Computed values

With DD-RSH-CAM, we obtain for BiBaPO6 (space group P312, no. 149) a calculated electronic band gap of 4.32 eV.
With DFT-r2SCAN, we obtain for ordered Sn0.5Ge0.5O2 (space group I-4m2, no. 119) a lowest q = 0 optical phonon frequency ν_opt (minus sign if imaginary) of 151.1 1/cm.
Calculations on PbMgCs2Se4 (space group I-42m, no. 121) (cell parameters taken from Cs2MgPbTe4) with DD-r2SCANH yield a calculated electronic band gap of 2.62 eV.
With MACE-MPA-0 (machine-learned potential), we obtain for MnAu2Ga (space group Fm-3m) (+2.4% uniaxial strain along [110]) a lowest q = 0 optical phonon frequency ν_opt (minus sign if imaginary) of 69.00 1/cm.
Calculations on zincblende AlN (uniaxial strain ε = +4.5% along [001]) with DFT-HSE06 yield a calculated electronic band gap of 4.37 eV. In experiments on unstrained AlN (zinc blende, F-43m), the band gap is 5.34 eV (indirect).
Calculations on Hg2MgTe3 (space group Cmc21, no. 36) with DFT-PBEsol yield an enthalpy of formation of -0.36 eV per atom.
With DFT-HSE06, we obtain for NbZrHfTe6 (space group P3m1, no. 156) a calculated electronic band gap of 0.00 eV.
With DFT (LDA), we obtain for Cs2RbKS2 (space group P-4m2) a CBM effective mass of 0.33 m0.
Calculations on Cd5Mg2Te7 (space group R3m, no. 160) with vdW-DF-cx yield a CBM effective mass of 0.09 m0.
Calculations on Ni3ZrB (space group Pm-3m, no. 221) with GAM (remark: without LO-TO splitting) yield a top zone-centre optical mode of 702 1/cm.
Calculations on ThSi2-type YSi2 (uniaxial strain ε = +1.5% along [100]) with r2SCAN+D3(BJ)-ATM+SOC yield an average volume per atom of 19.0 Å³/atom. Measurements on unstrained YSi2 (P6/mmm) find a volume of 17.71 Å³/atom (diffraction).
Calculations on MgYPt2 (space group P4/mmm) with DFT-r2SCAN yield a density of states within about 0.2 eV of the Fermi energy of 0.317 states/eV per atom, a ⟨v_F⟩ of 7.080 10⁵ m/s, a Drude plasma energy ħω_p averaged over directions of 5.528 eV, a Drude plasma frequency for light polarized in the basal plane of 6.167 eV, a ρ × λ (directional average) of 15.73 10⁻¹⁶ Ω m² and an in-plane ρ_0 × λ (⊥ c) of 12.87 10⁻¹⁶ Ω m².
Calculations on Hf2MoRu (space group P4/mmm) with OFR2 yield an enthalpy of formation of -0.40 eV per atom.
Calculations on 3R-InAgO2 (uniaxial strain ε = +1.2% along [1-100]) with DFT (LDA) (remark: without LO-TO splitting) yield a top zone-centre optical mode of 624 1/cm. When unstrained InAgO2 (3-layer polytype, R-3m) is measured, the highest zone-centre phonon is 614 cm⁻¹ (powder, Raman).
With MACE-MPA-0 (machine-learned potential), we obtain for B3AlPSb3 (space group R3m, no. 160) a VRH shear modulus G of 30.29 GPa, an isotropic Young's modulus in the Voigt–Reuss–Hill (VRH) scheme of 82.25 GPa, a second-order elastic constant C11 of 126.7 GPa, a second-order elastic constant C12 of 59.52 GPa, a second-order elastic constant C13 of 89.57 GPa and a second-order elastic constant C33 of 167.8 GPa.
With DFT-HSE06, we obtain for SrZrP2O8 (space group P-3m1) a calculated electronic band gap of 5.51 eV.
With MVS, we obtain for Ag3Ru3Mo2 (space group Amm2, no. 38) a density of states within about 0.2 eV of the Fermi energy of 0.656 states/eV per atom.
Calculations on GaCo2Y3 (space group P4/mmm, no. 123) (-0.75% (001) biaxial strain) with DFT-r2SCAN (remark: doubtful) yield a net magnetic moment μ of 0.23 μB per atom.
With MACE-MPA-0 (machine-learned potential), we obtain for Si2Ge3C (space group Imm2, no. 44) (-0.5% (001) biaxial strain) a lowest q = 0 optical phonon frequency ν_opt (minus sign if imaginary) of 101.1 1/cm.
With DFT-r2SCAN, we obtain for Cu2AuMg3 (space group P-3m1, no. 164) a calculated electronic band gap of 0.00 eV.
Calculations on wurtzite CdS (space group P63mc, no. 186) with DFT-PBEsol yield an average volume per atom of 24.8 Å³/atom. As measured, it has a volume of 25.12 Å³/atom (diffraction).
With DFT (LDA), we obtain for W2V3 (space group R-3m, no. 166) a density of states within about 0.2 eV of the Fermi energy of 0.976 states/eV per atom.
Calculations on ordered CdS0.8Se0.2 (space group R3m, no. 160) (2 GPa) with DFT-r2SCAN (remark: without LO-TO splitting) yield a top zone-centre optical mode of 306 1/cm.
With DFT-r2SCAN, we obtain for Sc3LuO6 (space group R-3, no. 148) (remark: doubtful) an orientationally averaged effective hole mass (harmonic average) of 1.301 m0.
Calculations on Ga2Se2Te (space group R3m, no. 160) (cell parameters taken from Sb2Se2Te) with rVV10 (remark: without LO-TO splitting) yield a top zone-centre optical mode of 170 1/cm.
Calculations on ScMgNO (space group P4/mmm, no. 123) with DFT-r2SCAN yield an average volume per atom of 10.6 Å³/atom.
With SCAN+rVV10, we obtain for Ca2SrBaO4 (space group Cmmm, no. 65) an orientationally averaged effective hole mass (harmonic average) of 1.077 m0.
With PET-OMAD-S (machine-learned potential), we obtain for LaPtIn3 (space group I4mm) (remark: doubtful: it relaxed to a cell whose proportions differ from the given one's by over 8%) an average volume per atom of 24.2 Å³/atom.
With DFT-PBEsol, we obtain for rhombohedral BiBaO3 (+0.75% (11-20) biaxial strain) a mean in-plane stress (negative in compression) of 0.544 GPa.
Calculations on Zn2Rb2AsSb (space group P-6m2, no. 187) (cell parameters taken from K2Zn2AsSb) with PBE0 yield a calculated electronic band gap of 1.15 eV.
With DFT-HSE06, we obtain for Sc4SnTe7 (space group P-3m1, no. 164) a calculated E_g (direct) of 1.307 eV.
Calculations on AlCe3N (space group Pm-3m, no. 221) with PBEsol+SOC yield a density of states within about 0.2 eV of the Fermi energy of 2.172 states/eV per atom, a largest on-site spin moment of 0.459 Bohr magnetons and a largest single-atom μ_orb (magnitude) of 0.245 Bohr magnetons.